First-principles data

- ZrSnS4, sheet: GGA-PBEsol ionization energy 6.5 eV
- Ge2STe in R3m, (11-20) facet, 6.0 Å film: HSE06@PBE ionization energy 5.0 eV
- AlGaN2 in R-3m, (11-20) facet, 8.8 Å film: GGA-PBEsol ionization energy 4.7 eV
- wurtzite ZnO in P63mc, (10-10) surface, 8.4 Å film: GGA-PBE ionization energy 5.8 eV; vs observed: ionisation energy = 8 eV ((10-10) face)
- Mo2S2Se4W in Cm, 2D form, 2 layers: optB88-vdW (remark: doubtful) ionization energy 5.3 eV
- Cd2SeTe in P3m1, (11-20) facet, 4.5 Å film: PBE0@PBE ionization energy 6.6 eV
- GeHgSe2 in Pmn21, (100) facet, 7.8 Å film: HSE06 ionization energy 6.0 eV
- MgLa2TiO6 in P21/c, (010) surface, 8.5 Å film: GGA-PBE ionization energy 5.7 eV